Calculated properties

Within r²SCAN+rVV10, trigonal ordered Ba0.5Ca0.5Te [P-3m1] is found to have a V/N of 37 A^3/atom.

Within r2SCAN meta-GGA, tetragonal Pd5BaSi [P4/mmm] is found to have a V/N of 18 A^3/atom.

Within r2SCAN meta-GGA, Cs6Cu12ScTi2Mo2ReTe8Se12S4 [Pm] is found to have a V/N of 29 A^3/atom.

Ti8O15 [Cmm2] was studied in r2SCAN meta-GGA, where its V/N equals 12 A^3/atom. When Ti8O15 (P-1) is measured, the volume is 10.52 Å³/atom (diffraction).

rhombohedral CsBO2 (caesium metaborate) [R-3c] was studied in r²SCAN+rVV10, where its V/N equals 18 A^3/atom. As measured, it has a volume of 18.71 Å³/atom (diffraction).

orthorhombic Th2La3N4H [Immm] was studied in r2SCAN meta-GGA, where its V/N equals 18 A^3/atom.

tetragonal Ir2CoTe3I3 [P42/mmc] (NM calculation) was studied in r2SCAN meta-GGA, where its V/N equals 28 A^3/atom.

Within r2SCAN meta-GGA, Dy2O2(CN2) [P-3m1] is found to have a V/N of 14 A^3/atom.

orthorhombic Co2FeB [Pnma] was studied in r2SCAN meta-GGA, where its V/N equals 10 A^3/atom.

Within r2SCAN meta-GGA, hexagonal W6CuN9 [P-62m] is found to have a V/N of 12 A^3/atom.

hexagonal W18C18H [P-6m2] (NM calculation) was studied in r2SCAN meta-GGA, where its V/N equals 10 A^3/atom.

tetragonal V2TaTiO9I [P4/n] was studied in r²SCAN+rVV10, where its V/N equals 16 A^3/atom.

Within r2SCAN meta-GGA, monoclinic Bi3Ba8SbSe2 [C2] is found to have a V/N of 41 A^3/atom.

Within r2SCAN meta-GGA, cubic GdVO4 (gadolinium orthovanadate) [Ia-3d] is found to have a V/N of 14 A^3/atom. Experiment gives GdVO4 (I41/amd) a volume of 13.63 Å³/atom (diffraction).

Within r2SCAN meta-GGA, RaBa23Bi15O61(NO3) [R3m] is found to have a V/N of 18 A^3/atom.

C15 yttrium dialuminide was studied in DFT (PBEsol), where its V/N equals 20 A^3/atom.